When CuYCl4 (P2/m) is calculated with DFT (LDA), the theoretical direct gap Eg,dir is 1.222 eV.
We ran DFT-PBEsol on Nb2CN (R-3m) ((10-10) biaxial strain, ε = -1%) and found that its volume per atom is 10.7 Å3/atom.
We ran PW91 on monoclinic HfO2 (P21/c) ((001) biaxial strain, ε = +2%) and found that its harmonic mean of the directional hole effective masses is 2.215 m₀, its strain energy is 11.55 meV per atom and its average in-plane normal stress (+ tensile, − compressive) is 7.611 GPa.
When HfZr3CN3 (Amm2) (-3.6% [001] uniaxial strain, lateral dimensions fixed) is calculated with DFT-r2SCAN, the DOS near EF (about ±0.2 eV) is 0.249 states/eV per atom, the strain energy is 31.61 meV per atom and the tension-positive uniaxial stress is -24.84 GPa.
We ran DFT-PBEsol on TiAl (R-3m) and found that its volume per atom is 16.4 Å3/atom.
When 8H-SiC ((0001) biaxial strain, ε = +1%) is calculated with PET-OMAD-S (machine-learned potential), the volume per atom is 10.5 Å3/atom. In experiments on unstrained SiC (8-layer polytype, P63mc), the volume is 10.34 Å³/atom (diffraction).
When ZrI4 (P2/c) is calculated with SevenNet-l3i5+D3(BJ) (machine-learned potential), the ΔEf is -1.24 eV per atom. Experiment gives ZrI4 (cubic, Pa-3) a formation enthalpy of -485 kJ/mol.
When Pb2SnNbO6 (P4/mmm) is calculated with DFT-PBE, the volume per atom is 14.2 Å3/atom.
When ScCrFeCoO6 (R3) (shear strain of +2.25% between the [1-100] and [0001] directions) is calculated with DFT-PBEsol, the net spin moment is 0.80 μB per atom.
When Fe3PtPdNi (Amm2) (+1.6% uniaxial strain along [100]) is calculated with DFT-PBE, the net spin moment is 1.67 μB per atom.
We ran DFT-PBE on RbKBrI (P4/mmm) ((001) biaxial strain, ε = +3.6%) and found that its electron effective mass is 0.38 m₀.
When fcc Ir is calculated with DFT-PBE, the cell length a is 3.873 Å, the D_calc is 21.97 g/cm3, the ⟨dNN⟩ is 2.739 Å and the minimum distance from Ir to any other atom is 2.739 Å. As measured, Ir (Fm-3m) has a = 3.839 Å (293 K) and a density of 22.5 g/cm³ (cubic).
We ran SevenNet-0 (machine-learned potential) on HgZn7S6Te2 (P3m1) and found that its polycrystalline shear modulus in the Voigt-Reuss-Hill approximation is 19.36 GPa, its Young's modulus (Voigt–Reuss–Hill average) is 52.29 GPa, its C11 is 84.70 GPa, its C12 is 48.67 GPa, its C13 is 39.30 GPa and its C33 is 101.9 GPa.
We ran PW91 on Zn2SSe (R3m) (uniaxially strained by -1.2% along [0001]) and found that its strain energy is 1.040 meV per atom and its tension-positive uniaxial stress is -1.238 GPa.
When CsAuF2 (R-3m) is calculated with DFT-PBE (remark: doubtful), the harmonic mean of the directional hole effective masses is 2.209 m₀.
We ran optB88-vdW on PbHfO3 (P4mm) and found that its volume per atom is 14.5 Å3/atom. Experiment gives PbHfO3 (Pbam) a volume of 14.12 Å³/atom (diffraction).
We ran DFT-PBE on TiMoS4 (P-6m2) (remark: doubtful) and found that its DOS near EF (about ±0.2 eV) is 0.187 states/eV per atom.
When Sb2Hf2O7 (Fd-3m) is calculated with HSE06@PBE, the theoretical direct gap Eg,dir is 3.289 eV.
When SrAl2TiO6 (P4/mmm) is calculated with GW (G0W0@PBE), the theoretical direct gap Eg,dir is 1.688 eV.
When Sc3InN4 (R-3m) is calculated with DFT-PBEsol, the ΔEf is -1.48 eV per atom.
When Sn2S3Se (Ima2) (-1% biaxial strain in the (001) plane) is calculated with DFT-PBEsol, the strain energy is 1.433 meV per atom and the average in-plane normal stress (+ tensile, − compressive) is -0.907 GPa.
We ran GFN1-xTB (tight binding) on GeSi7C8 (P3m1) (-1% uniaxial strain along [0001]) and found that its volume per atom is 11.3 Å3/atom.
When Al2Cu (I4/mmm) (-1% uniaxial strain along [100]) is calculated with DFT-PBE, the theoretical band gap is 0.00 eV. Measurements on unstrained Al2Cu (Al2Cu type, I4/mcm) find a band gap of 0 eV (a metal, no gap).
When TaMo2 (Fmmm) is calculated with PET-MAD-S 1.6 (machine-learned potential), the polycrystalline shear modulus in the Voigt-Reuss-Hill approximation is 85.52 GPa, the Young's modulus (Voigt–Reuss–Hill average) is 220.4 GPa, the ν_VRH is 0.288, the polycrystalline longitudinal sound velocity is 4.781 km s⁻¹, the transverse elastic wave velocity in the polycrystal is 2.607 km s⁻¹ and the ΘD (elastic) is 340.7 K.